Within r2SCAN, YLuV2Se8 [I-4] (biaxially strained by -0.75% in the (001) plane) is found to have a calculated energy band gap of 0.29 eV.
Within evGW@r2SCAN, β-cristobalite-type germanium(IV) oxide [I-42d] (biaxially strained by +1% in the (001) plane) is found to have a calculated energy band gap of 7.87 eV. In the lab, unstrained GeO2 (rutile, P42/mnm) shows a band gap of 4.68 eV (10 K, optical absorption).
Within B3PW91, Al6As5Sb [P-4m2] is found to have a calculated energy band gap of 2.20 eV.
monoclinic As2Se3 [P21/c] (-3% uniaxial strain along [001], other dimensions held) was studied in r2SCAN+D3(BJ), where its calculated energy band gap equals 1.41 eV. When unstrained As2Se3 (P21/c) is measured, the band gap is 2.1 eV (crystalline).
Within evGW0@r2SCAN, KCaI2Br [P1] (under biaxial strain of +3% in the (001) plane, other dimensions fixed) is found to have a calculated energy band gap of 6.46 eV.
MgLi2TiSe4 [I-4] was studied in PBEsol, where its calculated energy band gap equals 1.86 eV.
Within HSE06, Hf5Pt3 [P-4m2] (under uniaxial strain of +3% in the [001] direction) is found to have a calculated energy band gap of 0.00 eV.
SrInAlTe4 [P4/nbm] (on the lattice of BaInAlTe4) was studied in HSE06, where its calculated energy band gap equals 1.64 eV.
K3H2F [I4/mmm] was studied in DD-r2SCANH, where its calculated energy band gap equals 7.23 eV.
Within HSE06, Ag3RbS2 [P-4m2] (at 0.5 GPa) is found to have a calculated energy band gap of 0.36 eV.
bismuthinite (Bi2S3) [Pnma] was studied in SCAN+rVV10, where its calculated energy band gap equals 1.49 eV. Experimentally, it has a band gap of 1.3 eV (orthorhombic).
Within LC-ωPBE, Ra2ZrSnO6 [Fm-3m] (biaxially strained by +1% in the (001) plane) is found to have a calculated energy band gap of 11.02 eV.
Within TASK, InGaB2N4 [I-42m] (+1.6% uniaxial strain along [001], other dimensions held) is found to have a calculated energy band gap of 2.64 eV.
Within HSE06, Mn3Co4Si [I4/mmm] is found to have a calculated energy band gap of 0.00 eV.
Within CAM-B3LYP, LiK2BiCl6 [R3] is found to have a calculated energy band gap of 7.58 eV.
Within r2SCAN, A15 V3Sn [Pm-3n] (-1.5% uniaxial strain along [110], other dimensions held) is found to have a calculated energy band gap of 0.00 eV. Measurements on unstrained V3Sn (Pm-3n) find a band gap of 0 eV (a metal, no gap).
Within r2SCAN+rVV10, PdCoO2 delafossite (shear strain of +3.6% between the [11-20] and [1-100] directions) is found to have a calculated energy band gap of 0.00 eV. In the lab, unstrained PdCoO2 (R-3m) shows a band gap of 0 eV (a metal, no gap).
ZnInGaTe2S2 [P1] was studied in PBEsol, where its calculated energy band gap equals 1.01 eV.
M-type LuTaO4 [C2/c] was studied in HSE06, where its calculated energy band gap equals 5.65 eV.
Within optB86b-vdW+U, LuIrSi3 [I4mm] is found to have a calculated energy band gap of 0.00 eV.
Within DSH, BaMg2O3 [Immm] (pressure: 8 GPa) is found to have a calculated energy band gap of 6.16 eV.
Within r2SCAN, Ta2WMoN4 [Amm2] is found to have a calculated energy band gap of 0.00 eV.
Within BEEF-vdW, PtN2O2 [R-3m] is found to have a calculated energy band gap of 1.56 eV.
Within PBEsol+DMFT, delta′-NbN [P63/mmc] (+0.5% biaxial strain in the (11-20) plane) is found to have a calculated energy band gap of 0.00 eV. As measured, unstrained NbN (δ, cubic, Fm-3m) has a band gap of 0 eV (a metal, no gap).
Within SCAN, IrSbS [P2_13] (in the CoSbS lattice) is found to have a calculated energy band gap of 1.34 eV.
Within TASK, alpha-titanium nitride bromide is found to have a calculated energy band gap of 1.08 eV.
Within HISS, Ag2BrI3 [Pm] is found to have a calculated energy band gap of 0.00 eV.
NaInGeF6 [P312] (in the NaInSnF6 lattice) was studied in rSCAN, where its calculated energy band gap equals 4.26 eV.
Within PBEsol, RhPdCuAl [F-43m] (pressure: 6 GPa) is found to have a calculated energy band gap of 0.00 eV.
Within HSE12s, alpha-calcium difluoride (under uniaxial strain of -2.25% in the [111] direction) is found to have a calculated energy band gap of 9.99 eV. As measured, unstrained CaF2 (Fm-3m) has a band gap of 12.1 eV.
Within r2SCAN+rVV10, Zr5S2Se6Te2 [P3m1] is found to have a calculated energy band gap of 0.00 eV.
HfZrS2Te2 [Cm] (biaxially strained by +1% in the (100) plane) was studied in HSE06+D3(BJ), where its calculated energy band gap equals 0.23 eV.